{"formula": "HfZrIr₂Co₂In₂", "sg": "P-4m2", "case": "(001) biaxial strain, ε = -2.4%", "xc": "DFT (LDA)", "remark": "doubtful", "volume per atom [Å3/atom]": 15.6}
{"formula": "Nb₃Mo₂Ru", "sg": "Cmmm", "xc": "DFT-PBEsol", "volume per atom [Å3/atom]": 16.0}
{"formula": "TaCoNiGa", "sg": "F-43m", "xc": "MS2", "remark": "doubtful: a missing or small moment may come from starting with too little spin, or none", "volume per atom [Å3/atom]": 12.8}
{"formula": "SrCuZnAs₂", "sg": "I-4m2", "xc": "DFT-r2SCAN", "volume per atom [Å3/atom]": 20.5}
{"formula": "MnN", "sg": "I4/mmm", "case": "+1% biaxial strain in the (001) plane", "xc": "DFT (LDA)", "volume per atom [Å3/atom]": 8.2}
{"formula": "C₂₀H₁₈", "sg": "C2", "experiment": "volume 9.16 Å³/atom (130 K, diffraction)", "xc": "r2SCAN+D3(BJ)", "volume per atom [Å3/atom]": 8.7}
{"formula": "scandium oxychloride", "sg": "C2/m", "xc": "DFT (LDA)", "volume per atom [Å3/atom]": 16.9}
{"formula": "AuPbBi", "sg": "P3m1", "case": "(0001) biaxial strain, ε = -1%", "xc": "DFT-r2SCAN", "volume per atom [Å3/atom]": 29.3}
{"formula": "CoPd₃Ge₂", "sg": "P3m1", "xc": "PET-OMat-S (machine-learned potential)", "volume per atom [Å3/atom]": 14.7}
{"formula": "CaPd4In2Sn", "sg": "R-3m", "xc": "SOGGA", "volume per atom [Å3/atom]": 17.8}
{"formula": "Ag₃GeTe₄", "sg": "Pmn2₁", "xc": "SevenNet-l3i5 (machine-learned potential)", "volume per atom [Å3/atom]": 32.2}
{"formula": "Pt₃FeNi₄", "sg": "Pmm2", "xc": "DFT-HSE06", "remark": "doubtful", "volume per atom [Å3/atom]": 13.2}
{"formula": "NaAgZnSnS₄", "sg": "I-4", "case": "(100) biaxial strain, ε = +3%", "xc": "DFT-r2SCAN", "volume per atom [Å3/atom]": 23.9}
{"formula": "Hf2TiRu", "sg": "P4/mmm", "case": "+1.5% biaxial strain in the (001) plane", "xc": "DFT-r2SCAN", "volume per atom [Å3/atom]": 18.5}
{"formula": "HfZr₂TaSe₈", "sg": "P2/m", "xc": "rev-vdW-DF2", "volume per atom [Å3/atom]": 24.1}
{"formula": "Cr₃S₄", "sg": "R-3", "experiment": "Cr3S4 (C2/m): volume 15.71 Å³/atom (diffraction)", "xc": "SevenNet-0 (machine-learned potential)", "volume per atom [Å3/atom]": 17.8}